Simulation summary

HSE06 hybrid DFT predicts that TaCo [Pm-3m] (-2% biaxial strain in the (001) plane) (remark: not the ground state; doubtful) has an elastic strain energy of 12.84 meV/atom and a mean in-plane stress σ_∥ (positive = tensile) of -7.168 GPa.
r2SCAN meta-GGA predicts that Ca2B2SiO7 [P-421m] has an average volume per atom of 10.2 Å3/atom. Measurements on it find a volume of 10.19 Å³/atom (diffraction).
HSE06 hybrid DFT gives monoclinic KBrI6 [C2/m] (remark: doubtful: it includes the strain energy of another functional's geometry) an enthalpy of formation of -0.54 eV/atom.
PBEsol+DMFT gives rhombohedral iron antimonide Fe2Sb3 [R-3c] (+1.5% (0001) biaxial strain) a largest lasting magnetic moment of any d shell in the paramagnetic regime of 0.462 μB, a largest equal-time local magnetic moment of any d shell of 1.766 μB and a quasiparticle mass enhancement factor m*/m_b of 1.542.
PET-OMat-S+D3(BJ) (machine-learned potential) predicts that CuNCO [P21/m] (-0.75% biaxial strain in the (001) plane) has an average volume per atom of 13.2 Å3/atom.
r2SCAN meta-GGA predicts that monoclinic TaNb2Ni2Al7 intermetallic [Cm] (+2% (100) biaxial strain) has a density of states N(E) averaged over approximately E_F ± 0.4 eV of 0.595 states/eV per atom, an elastic strain energy of 10.65 meV/atom and a mean in-plane stress σ_∥ (positive = tensile) of 5.600 GPa.
HSE06 hybrid DFT predicts that monoclinic magnesium tin cadmium selenide Mg2SnCdSe4 [C2/m] has a computed band-gap energy of 0.78 eV.
PET-OMat-S (machine-learned potential) predicts that trigonal ordered Mg0.25Cd0.75S0.75Te0.25 [P3m1] has an enthalpy of formation of -0.74 eV/atom.
BEEF-vdW predicts that monoclinic potassium sodium plutonium chloride KNaPuCl6 [Cm] (+1% (001) biaxial strain) has a total magnetic moment per atom of 0.44 μB/atom.
evGW0@r2SCAN predicts that tetragonal Rb2CdGeSe4 [I-4] (+1.5% shear, axes [100] and [001]) has a computed band-gap energy of 3.16 eV.
HSE06+D3(BJ) gives C10H10F4N2Pt [C2/m] an enthalpy of formation of -0.38 eV/atom.
DFT (PBEsol) gives tetragonal Li4OBr2 [I4/mmm] (+1% (110) biaxial strain) an elastic strain energy of 0.649 meV/atom and a mean in-plane stress σ_∥ (positive = tensile) of 0.724 GPa.